Calculated properties

* Au$_2$Y$_3$Si (P4/mmm), lattice fixed to that of Y$_3$Au$_2$Ga: HSE06 hybrid DFT electronic DOS in a window of about ±0.2 eV centered on the Fermi energy 0.473 states/eV per atom
* ScGa$_3$Zn$_2$O$_8$ (R$\bar{3}$m): SevenNet-0 (machine-learned potential) formation energy per atom -2.1 eV atom⁻¹
* InCuPtHf (F$\bar{4}$3m): DFT (PBEsol) (remark: without LO-TO splitting) highest Γ-point phonon frequency 155 1/cm
* Pb$_3$SrS$_4$ (Cmmm): r2SCAN meta-GGA (remark: without LO-TO splitting) highest Γ-point phonon frequency 248 1/cm
* NaCl-type TlI: DFT (PBEsol) cell volume per atom 41 Å3/atom; vs expt.: TlI (Pm-3m): volume = 36.99 Å³/atom (diffraction)
* Cd3Hg2Se5 (R3m), -0.5% biaxial strain in the (10-10) plane: r2SCAN meta-GGA theoretical direct gap E$_g$,dir 0.178 eV
* BiY$_6$O$_{12}$ (R$\bar{3}$), uniaxially strained by -0.8% along [0001]: r2SCAN meta-GGA electronic DOS in a window of about ±0.4 eV centered on the Fermi energy 0.574 states/eV per atom, elastic strain energy 0.590 meV atom⁻¹, uniaxial stress (+ tensile, − compressive) -1.713 GPa
* Pt$_3$SnGe$_2$ (P6/mmm): MS0 formation energy per atom -0.3 eV atom⁻¹